1. GaInO₃ [R3̄], (0001) face, 14.1 Å film: HSE06@PBE calculated direct band gap 3.302 eV; vs measured: bulk GaInO3 (β-Ga2O3 type, C2/m): band gap = 3.3 eV (approximate)
2. BiTe₂Tl [R3̄m]: HSE06@PBE calculated direct band gap 0.485 eV
3. monoclinic HNaO, (010) face, 15.2 Å film: r²SCAN+D3(BJ) calculated direct band gap 3.182 eV
4. GaN, (101̄0) face, 5.5 Å film: HSE06@PBE calculated direct band gap 3.206 eV; vs measured: bulk GaN (wurtzite, P63mc): band gap = 3.39 eV (298 K)
5. ZrGeO4 [I41/a]: DFT-PBEsol calculated direct band gap 3.933 eV
6. PbS, thin (110)-oriented layer, about 8 Å thick: DFT-HSE06 calculated direct band gap 2.004 eV
7. ordered Cd₀.₅Zn₀.₅O [R3m], (112̄0) face, 6.9 Å film: DFT-PBE calculated direct band gap 0.915 eV
8. HfS₁₀Sn₄ [C2/m], 2D form, 2 layers: r²SCAN+rVV10 (remark: doubtful: the k-mesh, or the interpolation on it, may be too coarse) calculated direct band gap 1.708 eV
9. InSb, thin (110)-oriented layer, about 12 Å thick, with P for the outermost Sb: HSE06@PBE calculated direct band gap 0.722 eV
10. tetragonal O₃SrTi [I4/mcm], (100) face, 5.5 Å film: DFT-PBEsol calculated direct band gap 3.159 eV; vs measured: bulk O3SrTi (perovskite, I4/mcm): band gap = 3.26 eV (single crystal, 3 K, optical absorption)
11. MgN₂Si [R3m]: DFT-r2SCAN calculated direct band gap 2.024 eV; vs measured: MgN2Si (Pna21): smallest direct gap = 6.35 eV (film, optical transmittance)
12. cinnabar HgTe, (101̄0) face, 6.5 Å film: HSE06@PBE calculated direct band gap 1.262 eV; vs measured: bulk HgTe (zincblende, F-43m): band gap = 0.0 eV (298 K, zero-gap, direct)
13. α-cristobalite-like CO₂, (100) face, 6.0 Å film: HSE06@PBE calculated direct band gap 7.049 eV
14. AgCl, thin (001)-oriented layer, about 11 Å thick: PBE0@PBE calculated direct band gap 4.598 eV
15. S₂Sn [Fd3̄m], (001) face, 7.9 Å film: PBE0@PBE calculated direct band gap 2.563 eV; vs measured: bulk S2Sn (CdI2 type, P-3m1): smallest direct gap = 2.88 eV (single crystal, forbidden direct transitions, optical absorption)
16. ordered Si₀.₅Ge₀.₅ [C2/c], (001) face, 8.3 Å film, hydrogen-capped: HSE06@PBE calculated direct band gap 2.069 eV